DFT results

In experiments on PdPb2 (I4/mcm) at ambient pressure, the volume is 22.95 Å³/atom (diffraction). When PdPb2 [I4/mcm] (at 1 GPa) is calculated with r²SCAN, the volume is 23.2 Å³/atom. We ran PET-MAD-S 1.6 (machine-learned potential) on HfGe2N4 [R3m] and found that its ΔEf is -0.54 eV atom⁻¹. We ran r²SCAN on thenardite (anhydrous sodium sulfate) ((001)-plane biaxial strain: +3%) (remark: doubtful) and found that its harmonic mean of the directional hole effective masses is 6.758 m_e and its elastic strain energy is 5.565 meV/atom. We ran PBEsol on ZrTaCN [P4/mmm] and found that its D(E) averaged from about 0.2 eV below to about 0.2 eV above EF is 0.321 states/eV per atom and its average Fermi velocity is 8.881 10⁵ m/s. When ordered WGe0.5Si1.5 [C2/m] (under uniaxial strain of +0.5% in the [100] direction) is calculated with PBEsol, the longest W bond length in the first coordination shell is 2.671 Å and the mean transverse normal strain is -0.084 %. When Lu2NiSiS6 [P4/mmm] (keeping the La2NiSiS6 lattice) is calculated with PBEsol, the avg. NN distance rNN is 2.401 Å and the Lu-site bond length averaged over the 12 nearest neighbours is 3.211 Å. We ran PBEsol on RuNiAl2 [Cmmm] and found that its longest Ni bond length in the first coordination shell is 3.025 Å. When NaLiO8Cl2 [Amm2] (ε_biax = +2.4% in the (100) plane, all other strains zero) is calculated with PET-OMat-S (machine-learned potential), the elastic strain energy is 1.711 meV/atom and the average in-plane stress (tensile positive) is 0.720 GPa. In the lab, unstrained VPd3 (I4/mmm) shows a volume of 14.34 Å³/atom (diffraction). We ran PET-OMat-S (machine-learned potential) on D022 VPd3 ((001)-plane biaxial strain: +2.4%) and found that its volume is 14.9 Å³/atom. We ran PBE on Sn2Si4C5Ge [P3m1] and found that its volume is 14.0 Å³/atom. We ran PBEsol on Pb3Hg2Te5 [C2/m] (remark: doubtful) and found that its D(E) averaged from about 0.2 eV below to about 0.2 eV above EF is 0.302 states/eV per atom. When ZrSSe [P21/m] is calculated with MACE-MPA-0 (machine-learned potential) (remark: doubtful: it includes the strain energy of another functional's geometry), the ΔEf is -1.42 eV atom⁻¹. We ran PW91 on GeTi2C2Sn [P3m1] (remark: doubtful: it includes the strain energy of another functional's geometry) and found that its ΔEf is 0.19 eV atom⁻¹. When unstrained Cr2As (Cu2Sb type, P4/nmm) is measured, a = 3.592, c = 6.344 Å. When unstrained Cr2As (P4/nmm) is measured, the density is 7.04 g/cm³. We ran LDA on Cr2As [P4/nmm] (-2% biaxial strain in the (001) plane) and found that its unit cell dimension a is 3.389 Å, its cell parameter along the c axis is 6.266 Å, its crystallographic density Dx is 8.254 g/cm^3, its avg. NN distance rNN is 2.394 Å, its smallest first-neighbour distance of chromium is 2.393 Å and its longest Cr bond length in the first coordination shell is 2.668 Å. We ran LDA on a 2D form of VPBr (remark: doubtful) and found that its work function Φ is 4.34 eV. We ran PBE+D3(BJ) on MgS [P63mc] (+1% biaxial strain in the (0001) plane) and found that its harmonic mean of the directional hole effective masses is 0.678 m_e, its elastic strain energy is 1.362 meV/atom and its average in-plane stress (tensile positive) is 1.014 GPa. When ordered Ta0.5Nb0.5N [P-6] ((0001)-plane biaxial strain: -1.6%) is calculated with PBEsol, the unit cell dimension a is 5.107 Å, the cell parameter along the c axis is 5.838 Å, the crystallographic density Dx is 11.40 g/cm^3, the avg. NN distance rNN is 2.056 Å, the smallest first-neighbour distance of tantalum is 2.012 Å and the longest Ta bond length in the first coordination shell is 2.138 Å. We ran r²SCAN on LiVS2 [P-3m1] (remark: not the ground state) and found that its D(E) averaged from about 0.2 eV below to about 0.2 eV above EF is 0.326 states/eV per atom, its average Fermi velocity is 1.131 10⁵ m/s, its spin polarization around the Fermi energy is 100 % and its maximum atom-resolved spin moment is 1.741 μ_B. In the lab, TaAl3 (I4/mmm) shows a volume of 15.75 Å³/atom (293 K, diffraction). When D022 tantalum trialuminide is calculated with CHGNet 0.3.0 (machine-learned potential), the volume is 16.0 Å³/atom. When BaSrHf2O6 [P4/mmm] ((001)-plane biaxial strain: +1%) is calculated with PBE, the calculated minimum vertical band gap is 3.857 eV. When ordered Sn0.75Ge0.25O2 [P2] is calculated with revPBE, the electron effective mass is 0.18 m_e. When GaAl5N6 [Pm] is calculated with PET-OMAD-S (machine-learned potential), the incompressibility is 192 GPa. When CrVTe4 [Imma] (at 2 GPa) is calculated with HSE06, the net magnetic moment μ is 0.75 μB/atom. We ran PBEsol on ordered Hf0.5Ti0.5Ge [Pmma] (under uniaxial strain of -3.6% in the [001] direction) and found that its longest Ti bond length in the first coordination shell is 2.990 Å and its mean transverse normal strain is 0.998 %.